Simulation summary

With PET-OMat-S (machine-learned potential), we obtain for Mo2 Rh1 Ru3 W2 (Pm) a shear modulus (Hill average) of 81.33 GPa, a Young's modulus (Hill average) of 220.9 GPa, a Poisson's ratio (Hill average) of 0.358, a longitudinal speed of sound in a polycrystal of 5.233 km/s, a transverse speed of sound in a polycrystal of 2.459 km/s and an elastic Debye temperature of 334.9 K.

With HSE06@PBE, we obtain for Cl6 Sn1 Tl2 (Fm-3m) (biaxially strained by +0.8% in the (110) plane) a computed band gap of 3.73 eV.

Calculations on Lu2TiAlO6 (I4/m) with MACE-MPA-0 (machine-learned potential) yield a lowest optical phonon at the zone centre (negative if imaginary) of -209.4 cm⁻¹.

With r2SCAN, we obtain for K1 La1 O6 Zr2 (I-42m) a lattice constant a of 5.746 Å, a lattice constant c of 8.416 Å, a density of 5.455 g/cm³ and a mean distance to the nearest neighbour of 2.203 Å.

Calculations on Li8ZrO6 (R-3) with PBEsol yield a computed smallest direct gap of 5.191 eV.

With PBEsol, we obtain for Ag5 Zn8 (I-43m) (+1.5% axial strain in the [111] direction) (remark: doubtful) a density of states within about 0.4 eV of the Fermi level of 0.194 states/eV per atom and an energy relative to the unstrained cell of 0.703 meV/atom.

Calculations on Mn1 Re1 Sb2 Yb1 (P3m1) (under 1 GPa pressure) with MS2 (remark: doubtful) yield a volume of 22.0 Å³ per atom.

Calculations on Hf1 O7 Pb3 Sn1 (I4mm) with PBE yield a hole mass (harmonic mean over directions) of 1.035 m_e.

With rigid-ion Morse (force field), we obtain for Mg5 O6 Zn1 (C2/m) (biaxially strained by +1.5% in the (010) plane) an energy relative to the unstrained cell of 4.498 meV/atom and a mean in-plane stress, positive in tension of 4.959 GPa.

Calculations on hexagonal BN (biaxially strained by +1% in the (0001) plane) with GW (G₀W₀@PBE) yield a computed band gap of 4.78 eV. Experiment gives unstrained BN (hexagonal (α-BN), P63/mmc) a band gap of 6.0 eV (approximate).

Calculations on SrCaTi2O6 (Cmcm) (+2% biaxial strain in the (001) plane, other dimensions held) with PBEsol (remark: doubtful: differences from other cells or methods may come from unequal k-meshes, smearings or other settings) yield a mean electron effective mass of 0.68 electron masses.

With PBEsol, we obtain for Mn2PtPd5 (P4/mmm) a density of states within about 0.2 eV of the Fermi level of 1.013 states/eV per atom, a spin polarisation near the Fermi level of 1.81 % and a largest spin moment on one atom of 3.826 μB.

Calculations on ZrHfO4 (P-4m2) (on the lattice of ZrTiO4) with GW (G₀W₀@LDA) yield a computed band gap of 6.01 eV.

Calculations on Cd1 Pb1 S1 Se1 (Pmm2) with r2SCAN yield a volume of 32.1 Å³ per atom.

With PBEsol, we obtain for C3 Ge2 Si4 Zr1 (R3m) (under 3 GPa pressure) a volume of 13.7 Å³ per atom.

With vdW-DF-cx, we obtain for Al4 Co2 Mo1 W1 (Pmm2) (biaxially strained by -1% in the (001) plane) (remark: not the ground state) a net magnetic moment of 0.06 μB per atom.

Calculations on Tl3AsS3 (R3m) (at 1 GPa) with GLLB-SC yield a hole mass (harmonic mean over directions) of 0.432 m_e.

With r2SCAN, we obtain for enargite (Cu3AsS4) a lattice constant a of 7.373 Å, a lattice constant b of 6.403 Å, a lattice constant c of 6.124 Å, a density of 4.523 g/cm³, a mean distance to the nearest neighbour of 2.253 Å and a shortest distance from S to its first shell of neighbours of 2.232 Å. Experimentally, it has a = 7.413, b = 6.44, c = 6.158 Å (diffraction, on the paper's own axes) and a density of 4.5 g/cm³ (enargite).

Calculations on Bi5 Hf3 La1 (P-62m) (under 1.5 GPa pressure) with PBE yield a lattice constant a of 9.526 Å, a lattice constant c of 4.495 Å, a density of 8.082 g/cm³, a mean distance to the nearest neighbour of 2.857 Å, a shortest distance from Hf to its first shell of neighbours of 2.794 Å and a longest distance from Hf to its first shell of neighbours of 2.857 Å.

Calculations on Al3 Cu1 Ni1 Rh1 (Amm2) with AM05 yield a formation energy of -0.67 eV per atom.

Calculations on Ca1 Hf2 O6 Sn1 (Amm2) (keeping the SnSrHf2O6 lattice) with PBE yield a mean distance to the nearest neighbour of 2.078 Å and a mean distance from the Ca site to its 5 nearest neighbours of 2.501 Å.

Calculations on ST12 C with Tersoff (force field) yield a bulk modulus of 259 GPa. In experiments on C (diamond, Fd-3m), the bulk modulus is 442 GPa (isothermal).

Calculations on Ta3NbS4Se4 (P3m1) with PBE+D3(BJ) yield a volume of 20.1 Å³ per atom.

With LDA, we obtain for C1 Si5 (P3m1) a density of states within about 0.2 eV of the Fermi level of 0.113 states/eV per atom, a shear modulus (Hill average) of 64.09 GPa, a Young's modulus (Hill average) of 160.7 GPa, an elastic constant C11 of 175.2 GPa, an elastic constant C12 of 54.71 GPa and an elastic constant C13 of 66.22 GPa.

Calculations on As1 O4 Ta1 (Cmmm) (under 1.5 GPa pressure) with HSE06@PBE yield a computed band gap of 1.77 eV.

Calculations on Bi1 Cd2 Cl1 (R3m) with r2SCAN+D3(BJ) yield a volume of 33.6 Å³ per atom.

With PBEsol, we obtain for Se1 Te1 Zn2 (P2) (biaxially strained by +1.2% in the (100) plane) a longest distance from Te to its first shell of neighbours of 2.683 Å and a strain normal to the (100) plane of -1.027 %.

With SCAN, we obtain for Sr2MgReO6 (Fm-3m) (at 20 GPa) a net magnetic moment of 0.00 μB per atom.

With PBE+D3(BJ), we obtain for B5 P6 Sc1 (Amm2) a density of 2.538 g/cm³, a mean distance to the nearest neighbour of 1.900 Å, a lattice constant a of 6.253 Å, a lattice constant b of 3.247 Å, a lattice constant c of 18.36 Å and a mean distance from the Sc site to its 3 nearest neighbours of 2.326 Å.

Calculations on Ti2 W5 (Fmmm) (+2% axial strain in the [100] direction) with PET-OMAD-S (machine-learned potential) yield an energy relative to the unstrained cell of 3.998 meV/atom and a uniaxial stress, positive in tension of 4.124 GPa.

With MACE-MPA-0+D3(BJ) (machine-learned potential), we obtain for tetragonal BaTiO3 (P4mm) (remark: without LO-TO splitting) a highest zone-center phonon frequency of 521 cm⁻¹. In experiments on it, the highest zone-centre phonon is 519 cm⁻¹ (polycrystal, Raman).

With PBE, we obtain for cubic K2SnBr6 (Fm-3m) a mean electron effective mass of 0.33 electron masses.